Simulation summary

tetragonal Sn₂PbSrO₆ (#107) by MACE-MPA-0 (machine-learned potential) -> average volume per atom 14.1 Å³ per atom
TiWRuCu (P4mm) by PET-OMat-S (machine-learned potential) -> average volume per atom 14.4 Å³ per atom
trigonal PdCo₂Si₆ (#164) by PET-OMat-S (machine-learned potential) -> average volume per atom 13.9 Å³ per atom
4H-Ge (P63/mmc) by DFT (LDA) -> average volume per atom 22.7 Å³ per atom [measured: Ge (Fd-3m): volume = 22.64 Å³/atom (298 K, diffraction)]
cubic HgY (#221) by WC -> average volume per atom 24.8 Å³ per atom [measured: volume = 24.96 Å³/atom (diffraction)]
orthorhombic Al₂AsSb (#31) by DFT (LDA) -> average volume per atom 25.2 Å³ per atom
TlSbSTe (Pmm2) by rVV10 -> average volume per atom 30.1 Å³ per atom
KYS2 (R-3m) by DFT (LDA) -> average volume per atom 24.1 Å³ per atom [measured: volume = 25.54 Å³/atom (293 K, diffraction)]
cubic MgO (#225), 20 GPa by DFT-r2SCAN -> average volume per atom 8.4 Å³ per atom [measured: MgO (Fm-3m) at ambient pressure: volume = 9.35 Å³/atom (300 K, diffraction)]
TaMnRuAl (F-43m) by DFT (LDA) -> average volume per atom 13.4 Å³ per atom
monoclinic GaIn₂N₃ (#6), -2.4% [010] uniaxial strain by GFN1-xTB (tight binding) -> average volume per atom 15.5 Å³ per atom
cubic Ni (#227) by DFT (LDA) -> average volume per atom 10.5 Å³ per atom [measured: Ni (Fm-3m): volume = 10.94 Å³/atom (293 K, diffraction)]
orthorhombic NiPtPdMn (#47), 8 GPa by PET-OMat-S (machine-learned potential) -> average volume per atom 13.2 Å³ per atom
cubic Nb₄ZrHf (#216) by DFT-PBEsol -> average volume per atom 19.3 Å³ per atom
MnCoSn2 (Fm-3m), -0.8% biaxial strain in the (111) plane by PET-OMat-S (machine-learned potential) (remark: not the ground state) -> average volume per atom 15.5 Å³ per atom
hexagonal AgLi₂ (#191) by WC -> average volume per atom 15.7 Å³ per atom